We ran r2SCAN on a two-dimensional structure of TaWTe4 (Cm) (layer number N = 1) (remark: doubtful: it includes the strain energy of another functional's geometry) and found that its heat of formation is -0.19 eV atom⁻¹.
We ran PET-MAD-S 1.6 (machine-learned potential) on a neutral vacant C site (next to 4 Sc and 2 Zr) in ScZr2C3 (I4/mmm) (30-site supercell, all Δμ = 0 relative to the elemental phases) and found that its E_form is -1.29 eV.
When the (11-20) W2Ag surface (P-3m1) (d_slab = 11.6 Å) is calculated with r2SCAN, the electronic DOS in a window of about ±0.2 eV centered on the Fermi energy is 0.804 states/eV per atom.
In experiments on In2Ge2O7 (C2/m), a = 6.647, b = 8.773, c = 4.918 Å (300 K, X-ray diffraction, on the paper's own axes). When thortveitite-type indium germanate is calculated with PBEsol, the density is 5.644 g/cc, the average nearest-neighbour interatomic distance is 1.823 Å, the unit-cell edge length a is 6.659 Å, the unit-cell edge length b is 8.870 Å, the lattice parameter c is 4.961 Å and the cell angle beta (conventional cell) is 102.1 deg.
When Ti2TaW3 (P3m1) is calculated with r2SCAN, the theoretical bandgap energy is 0.00 eV.
When In6SbAs4P (Cm) is calculated with PBE (remark: doubtful: it includes the strain energy of another functional's geometry), the heat of formation is -0.18 eV atom⁻¹.
We ran PET-OMAD-S (machine-learned potential) on ordered Hf0.5Zr0.5SiSe0.25S0.75 (I4mm) and found that its bulk elastic modulus is 130 GPa.
When the (11-20) Al3PAs2 surface (P3m1) (d_slab = 5.9 Å) is calculated with PBE+D3 (remark: doubtful: it includes the strain energy of another functional's geometry), the E_surf is 0.98 J m-2.
When In2AlP2Sb (Imm2) is calculated with MACE-MPA-0 (machine-learned potential), the mean atomic volume is 27.3 Å³ per atom.
As measured, Na5ReO6 (C2/m) has a volume of 10.83 Å³/atom (diffraction). When Na5ReO6 (C2/m) is calculated with SevenNet-0 (machine-learned potential), the mean atomic volume is 12.5 Å³ per atom.
We ran PBEsol on TiZr2SnS8 (C2/m) and found that its heat of formation is -1.18 eV atom⁻¹.
We ran revTPSS on TaWSe2Te2 (P3m1) and found that its electronic DOS in a window of about ±0.4 eV centered on the Fermi energy is 0.424 states/eV per atom.
We ran r²SCAN+D3(BJ)-ATM on a neutral vacant Pt site in HfPtSi (F-43m) (24-atom simulation cell) and found that its theoretical largest spacing between adjacent energy levels near the Fermi level is 0.753 eV and its theoretical energy gap between occupied and unoccupied states is 0.753 eV.
We ran PBE on a (10-10) thin film of tantalum hemicarbide (Ta2C) (~8 Å thick) and found that its theoretical bandgap energy is 0.00 eV.
When ordered In0.5Al0.125Ga0.375Sb (I-4m2) is calculated with PET-MAD-S 1.6+D3(BJ) (machine-learned potential), the longitudinal sound velocity v_l (polycrystalline) is 3.757 km s⁻¹, the polycrystalline shear wave velocity is 2.063 km s⁻¹ and the Debye temperature from elastic constants is 217.0 K.
We ran PBEsol on ordered Ba0.5Sr0.5Cu2O2 (I-4m2) and found that its electron effective mass is 0.36 m0.